## CuV<sub>6</sub>O<sub>15</sub> (P1)
r2SCAN+U results
remark: the magnetic order is undecided
site magnetic moment (max.): 0.62 Bohr magnetons
μ_0M_s: 0.04 T
magnitude of the spin polarisation P at the Fermi energy: 100 %

## spinel ZnCr<sub>2</sub>S<sub>4</sub> (Fd-3m)
r²SCAN results
site magnetic moment (max.): 2.77 Bohr magnetons
μ_0M_s: 0.56 T
magnetic energy difference ΔE = E<sub>other</sub> − E<sub>FM</sub> (lowest-energy other order): 1 meV per magnetic atom
measured: saturation moment per atom = 0.8571 μB (single crystal, in a saturating field, 1.5 K, pulsed-field magnetisation)

## La4Ni3O8 (I4/mmm)
r2SCAN+U results
site magnetic moment (max.): 1.39 Bohr magnetons
μ_0M_s: 0.00 T
magnetic energy difference ΔE = E<sub>other</sub> − E<sub>FM</sub> (lowest-energy other order): -64 meV per magnetic atom

## ferberite (FeWO4) (P2/c)
r2SCAN+U+rVV10 results
site magnetic moment (max.): 3.44 Bohr magnetons
μ_0M_s: 0.00 T
magnetic energy difference ΔE = E<sub>other</sub> − E<sub>FM</sub> (lowest-energy other order): -6 meV per magnetic atom
measured: ordered moment = 4.75 μB (for Fe, 30 K, neutron powder diffraction)

## W<sub>2</sub>O<sub>3</sub>I<sub>4</sub> (C2/m)
r2SCAN+D4 results
remark: the magnetic order is undecided
site magnetic moment (max.): 0.05 Bohr magnetons
μ_0M_s: 0.01 T
magnitude of the spin polarisation P at the Fermi energy: 3 %
magnetic energy difference ΔE = E<sub>other</sub> − E<sub>FM</sub> (lowest-energy other order): -5 meV per magnetic atom

## GdFe<sub>2</sub>Si<sub>2</sub> (I4/mmm)
r²SCAN results
site magnetic moment (max.): 7.08 Bohr magnetons
μ_0M_s: 1.79 T
magnitude of the spin polarisation P at the Fermi energy: 22 %
magnetic energy difference ΔE = E<sub>other</sub> − E<sub>FM</sub> (lowest-energy other order): 11 meV per magnetic atom

## Ti6C5 (P-3m1)
r²SCAN results
remark: the magnetic order is undecided
site magnetic moment (max.): 0.23 Bohr magnetons
μ_0M_s: 0.00 T
magnitude of the spin polarisation P at the Fermi energy: 0.00 %
magnetic energy difference ΔE = E<sub>other</sub> − E<sub>FM</sub> (lowest-energy other order): -2 meV per magnetic atom

## FeCo<sub>3</sub>Al<sub>2</sub> (P4/mmm)
revTPSS results
site magnetic moment (max.): 2.84 Bohr magnetons
μ_0M_s: 0.89 T
magnitude of the spin polarisation P at the Fermi energy: 78 %
magnetic energy difference ΔE = E<sub>other</sub> − E<sub>FM</sub> (lowest-energy other order): 21 meV per magnetic atom

## W<sub>2</sub>O<sub>5</sub> (P2/m)
r2SCAN+U results
site magnetic moment (max.): 0.66 Bohr magnetons
μ_0M_s: 0.00 T
magnitude of the spin polarisation P at the Fermi energy: 0.00 %
magnetic energy difference ΔE = E<sub>other</sub> − E<sub>FM</sub> (lowest-energy other order): -11 meV per magnetic atom

## hexagonal Co2Ge (P63/mmc)
r²SCAN results
site magnetic moment (max.): 1.57 Bohr magnetons
μ_0M_s: 0.00 T
magnitude of the spin polarisation P at the Fermi energy: 0.00 %
magnetic energy difference ΔE = E<sub>other</sub> − E<sub>FM</sub> (lowest-energy other order): -34 meV per magnetic atom

## FeRh5Ga4 (R-3m)
r²SCAN results
site magnetic moment (max.): 3.39 Bohr magnetons
μ_0M_s: 0.00 T
magnitude of the spin polarisation P at the Fermi energy: 0.00 %
magnetic energy difference ΔE = E<sub>other</sub> − E<sub>FM</sub> (lowest-energy other order): -6 meV per magnetic atom

## cubic spinel ZnV<sub>2</sub>O<sub>4</sub>
r²SCAN results
remark: the magnetic order is undecided
site magnetic moment (max.): 1.44 Bohr magnetons
μ_0M_s: 0.00 T
measured: ordered moment = 0.8 μB (for V)

## GdCuSb2 (P4/nmm)
r²SCAN results
remark: the magnetic order is undecided
site magnetic moment (max.): 7.07 Bohr magnetons
μ_0M_s: 0.00 T
magnitude of the spin polarisation P at the Fermi energy: 0.00 %
magnetic energy difference ΔE = E<sub>other</sub> − E<sub>FM</sub> (lowest-energy other order): -4 meV per magnetic atom

## FeCoP (Pnma)
r²SCAN results
site magnetic moment (max.): 2.15 Bohr magnetons
μ_0M_s: 0.78 T
magnitude of the spin polarisation P at the Fermi energy: 42 %
magnetic energy difference ΔE = E<sub>other</sub> − E<sub>FM</sub> (lowest-energy other order): 33 meV per magnetic atom

## monoclinic Gd<sub>2</sub>MoO<sub>6</sub>
r²SCAN results
remark: the magnetic order is undecided
site magnetic moment (max.): 6.85 Bohr magnetons
μ_0M_s: 0.00 T
magnetic energy difference ΔE = E<sub>other</sub> − E<sub>FM</sub> (lowest-energy other order): -2 meV per magnetic atom

## Y2Al3 (Fdd2)
r²SCAN results
site magnetic moment (max.): 0.03 Bohr magnetons
μ_0M_s: 0.02 T
magnitude of the spin polarisation P at the Fermi energy: 13 %

## FeCo<sub>3</sub>Ni<sub>3</sub> (P6<sub>3</sub>/m)
r²SCAN results
site magnetic moment (max.): 2.98 Bohr magnetons
μ_0M_s: 1.57 T
magnitude of the spin polarisation P at the Fermi energy: 53 %
magnetic energy difference ΔE = E<sub>other</sub> − E<sub>FM</sub> (lowest-energy other order): 97 meV per magnetic atom

## Fe<sub>2</sub>CoPt<sub>4</sub>Cu (P4mm)
r²SCAN results
site magnetic moment (max.): 3.30 Bohr magnetons
μ_0M_s: 1.04 T
magnitude of the spin polarisation P at the Fermi energy: 53 %
magnetic energy difference ΔE = E<sub>other</sub> − E<sub>FM</sub> (lowest-energy other order): 10 meV per magnetic atom

## Sc<sub>6</sub>In<sub>2</sub>O (P4/mmm)
r²SCAN results
site magnetic moment (max.): 0.57 Bohr magnetons
μ_0M_s: 0.00 T
magnitude of the spin polarisation P at the Fermi energy: 0.00 %
magnetic energy difference ΔE = E<sub>other</sub> − E<sub>FM</sub> (lowest-energy other order): -19 meV per magnetic atom

## thiospinel MgCr<sub>2</sub>S<sub>4</sub>
r2SCANh results
site magnetic moment (max.): 2.85 Bohr magnetons
μ_0M_s: 0.53 T
magnetic energy difference ΔE = E<sub>other</sub> − E<sub>FM</sub> (lowest-energy other order): 11 meV per magnetic atom

## Ho<sub>4</sub>Mn<sub>3</sub>RuSi<sub>4</sub> (P-4m2)
r²SCAN results
remark: 4f moments left out
site magnetic moment (max.): 3.54 Bohr magnetons
μ_0M_s: 0.17 T
magnitude of the spin polarisation P at the Fermi energy: 23 %
magnetic energy difference ΔE = E<sub>other</sub> − E<sub>FM</sub> (lowest-energy other order): -116 meV per magnetic atom

## Ti<sub>3</sub>Cu<sub>4</sub>Al<sub>2</sub> (I4/mmm)
r²SCAN results
remark: the magnetic order is undecided
site magnetic moment (max.): 0.63 Bohr magnetons
μ_0M_s: 0.07 T
magnitude of the spin polarisation P at the Fermi energy: 5 %
magnetic energy difference ΔE = E<sub>other</sub> − E<sub>FM</sub> (lowest-energy other order): 0.0 meV per magnetic atom

## CsCuScS<sub>3</sub> (Cmcm)
r2SCAN+rVV10 results
remark: the magnetic order is undecided
site magnetic moment (max.): 0.25 Bohr magnetons
μ_0M_s: 0.00 T
magnetic energy difference ΔE = E<sub>other</sub> − E<sub>FM</sub> (lowest-energy other order): -3 meV per magnetic atom

## ScZr<sub>2</sub>Sb (I-4)
r²SCAN results
remark: the magnetic order is undecided
site magnetic moment (max.): 0.21 Bohr magnetons
μ_0M_s: 0.07 T
magnitude of the spin polarisation P at the Fermi energy: 28 %
magnetic energy difference ΔE = E<sub>other</sub> − E<sub>FM</sub> (lowest-energy other order): 1 meV per magnetic atom

## Ba<sub>3</sub>FeNb<sub>2</sub>O<sub>9</sub> (P-3m1)
r2SCAN+U results
site magnetic moment (max.): 3.51 Bohr magnetons
μ_0M_s: 0.00 T
magnetic energy difference ΔE = E<sub>other</sub> − E<sub>FM</sub> (lowest-energy other order): -2 meV per magnetic atom

## Cs<sub>4</sub>As<sub>3</sub> (Cmcm)
r2SCAN+rVV10 results
site magnetic moment (max.): 0.12 Bohr magnetons
μ_0M_s: 0.00 T

## Fe<sub>5</sub>Ir (P-3m1)
r²SCAN results
site magnetic moment (max.): 2.96 Bohr magnetons
μ_0M_s: 2.30 T
magnitude of the spin polarisation P at the Fermi energy: 56 %
magnetic energy difference ΔE = E<sub>other</sub> − E<sub>FM</sub> (lowest-energy other order): 77 meV per magnetic atom

## YBCO (Ba2YCu3O7)
r²SCAN results
site magnetic moment (max.): 0.40 Bohr magnetons
μ_0M_s: 0.00 T
magnitude of the spin polarisation P at the Fermi energy: 0.00 %
magnetic energy difference ΔE = E<sub>other</sub> − E<sub>FM</sub> (lowest-energy other order): -26 meV per magnetic atom

## La<sub>2</sub>GdSi<sub>2</sub> (P4/mbm)
r²SCAN results
site magnetic moment (max.): 7.34 Bohr magnetons
μ_0M_s: 0.00 T
magnitude of the spin polarisation P at the Fermi energy: 0.00 %
magnetic energy difference ΔE = E<sub>other</sub> − E<sub>FM</sub> (lowest-energy other order): -26 meV per magnetic atom

## B1 TiO
r²SCAN results
site magnetic moment (max.): 0.83 Bohr magnetons
μ_0M_s: 0.00 T
magnitude of the spin polarisation P at the Fermi energy: 0.00 %
magnetic energy difference ΔE = E<sub>other</sub> − E<sub>FM</sub> (lowest-energy other order): -39 meV per magnetic atom

## Sc<sub>3</sub>CoGe<sub>3</sub> (C2/m)
r²SCAN results
remark: the magnetic order is undecided
site magnetic moment (max.): 0.92 Bohr magnetons
μ_0M_s: 0.00 T
magnitude of the spin polarisation P at the Fermi energy: 0.00 %
magnetic energy difference ΔE = E<sub>other</sub> − E<sub>FM</sub> (lowest-energy other order): -2 meV per magnetic atom

## La<sub>6</sub>IrO<sub>12</sub> (R-3)
r²SCAN results
remark: the magnetic order is undecided
site magnetic moment (max.): 1.23 Bohr magnetons
μ_0M_s: 0.11 T
magnetic energy difference ΔE = E<sub>other</sub> − E<sub>FM</sub> (lowest-energy other order): -1 meV per magnetic atom